First-principles data

Calculations on a (001) film of TiCoGa2 (about 9 Å thick (on the ordered crystal's own axes), with In for the outermost Ga) with rMS-RPBEl yield an average DOS within approximately ±0.2 eV of the Fermi level of 0.437 states/eV per atom. Calculations on the (110) surface plane of C2 Nb1 Ti1 [#123] (6.6 Å thick) with optB88-vdW yield an average DOS within approximately ±0.2 eV of the Fermi level of 0.249 states/eV per atom. Calculations on the (112̄0) surface plane of Ba1 Ga2 La1 Pd2 [#164] (6.8 Å thick) with BEEF-vdW yield an average DOS within approximately ±0.2 eV of the Fermi level of 0.752 states/eV per atom. Calculations on As2 La1 Zn2 [#164] with LDA yield an average DOS within approximately ±0.2 eV of the Fermi level of 0.387 states/eV per atom. Calculations on the (110) surface plane of Al1 Ir2 Mo1 [#123] (8.0 Å thick) with HSE06 yield an average DOS within approximately ±0.2 eV of the Fermi level of 0.489 states/eV per atom. With HSE06, we obtain for the (100) surface plane of Ag2 Se1 Te2 [#12] (6.9 Å thick) an average DOS within approximately ±0.2 eV of the Fermi level of 0.503 states/eV per atom. Calculations on the (101) surface plane of Ru5 Ta1 Ti4 [#123] (12.0 Å thick) with HSE06 (remark: doubtful) yield an average DOS within approximately ±0.2 eV of the Fermi level of 0.344 states/eV per atom. Calculations on TaCoCuAl [P4mm] with LDA yield an average DOS within approximately ±0.2 eV of the Fermi level of 0.616 states/eV per atom and an average v_F of 3.659 10⁵ m/s. With PBEsol, we obtain for the (110) surface plane of Ag4 Ba3 Sn2 [#12] (8.9 Å thick) an average DOS within approximately ±0.2 eV of the Fermi level of 0.834 states/eV per atom. Calculations on the (110) surface plane of Nb1 Ti1 [#221] (18.2 Å thick) with LDA yield an average DOS within approximately ±0.2 eV of the Fermi level of 1.768 states/eV per atom. Calculations on Ba2AuSe [Pmmn] with SOGGA yield an average DOS within approximately ±0.2 eV of the Fermi level of 0.508 states/eV per atom. Calculations on TiNiAg [I4mm] with PBEsol yield an average DOS within approximately ±0.2 eV of the Fermi level of 0.440 states/eV per atom, an average v_F of 3.734 10⁵ m/s, a Hill shear modulus of 58.39 GPa, an aggregate Young's modulus Y (VRH) of 155.8 GPa, a single-crystal elastic constant C11 of 202.2 GPa and a single-crystal elastic constant C12 of 164.7 GPa. Calculations on the (110) surface of CrRh [P4/mmm] (11.1 Å film) with r2SCAN+rVV10 yield an average DOS within approximately ±0.2 eV of the Fermi level of 1.041 states/eV per atom, a spin polarization P close to the Fermi level of 61.66 % and a largest atomic spin magnetic moment of 3.722 Bohr magnetons. With HISS+SOC, we obtain for SrMg2Sn2 [P4/nmm] an average DOS within approximately ±0.2 eV of the Fermi level of 0.117 states/eV per atom. Calculations on the (101̄0) surface plane of Ga1 Ni2 Sc4 Zn1 [#166] (6.6 Å thick) with PBEsol yield an average DOS within approximately ±0.2 eV of the Fermi level of 0.805 states/eV per atom. With mBEEF, we obtain for the (112̄0) surface plane of Cr1 Mo2 N4 V1 [#187] (5.5 Å thick) an average DOS within approximately ±0.2 eV of the Fermi level of 0.576 states/eV per atom. Calculations on the (100) surface of Pd2ZnIn2 [P4/mbm] (10.3 Å film) with HSE06 yield an average DOS within approximately ±0.2 eV of the Fermi level of 0.358 states/eV per atom. Calculations on a film with its surfaces parallel to the (100) planes of Ca2 Cu1 Pd2 (approximately 7 Å thick, indexed in the ordered unit cell, with Sr on the outermost Ca sites) with PBEsol yield an average DOS within approximately ±0.2 eV of the Fermi level of 0.409 states/eV per atom. Calculations on a film with its surfaces parallel to the (100) planes of Ba1 Ge1 P1 Rh2 (~8 Å thick, outermost Rh replaced by Ir) with PBEsol yield an average DOS within approximately ±0.2 eV of the Fermi level of 0.553 states/eV per atom. With EV93, we obtain for a film with its surfaces parallel to the (101̄0) planes of Al1 La6 Sb2 (film thickness ~7 Å, plane indexed on the ordered lattice) an average DOS within approximately ±0.2 eV of the Fermi level of 1.631 states/eV per atom. With optPBE-vdW, we obtain for Ag1 As2 Ce1 [#129] an average DOS within approximately ±0.2 eV of the Fermi level of 1.688 states/eV per atom, a spin polarization P close to the Fermi level of 67.78 % and a largest atomic spin magnetic moment of 0.366 Bohr magnetons. As measured, Ag1 As2 Ce1 (orthorhombic HfCuSi2 derivative, Pbcm) has an ordered moment of 1 μB (powder, for Ce, neutron diffraction). Calculations on the (010) surface plane of Au2 Ba2 Sn1 [#71] (12.8 Å thick) with PBEsol yield an average DOS within approximately ±0.2 eV of the Fermi level of 0.446 states/eV per atom. With r2SCAN+D3(BJ)-ATM, we obtain for ordered Mg₂In₂.₅Ga₀.₅ [#2] an average DOS within approximately ±0.2 eV of the Fermi level of 0.338 states/eV per atom. With r2SCAN, we obtain for the (112̄0) surface plane of C2 S1 Sb1 Zr4 [#187] (5.1 Å thick) an average DOS within approximately ±0.2 eV of the Fermi level of 0.450 states/eV per atom.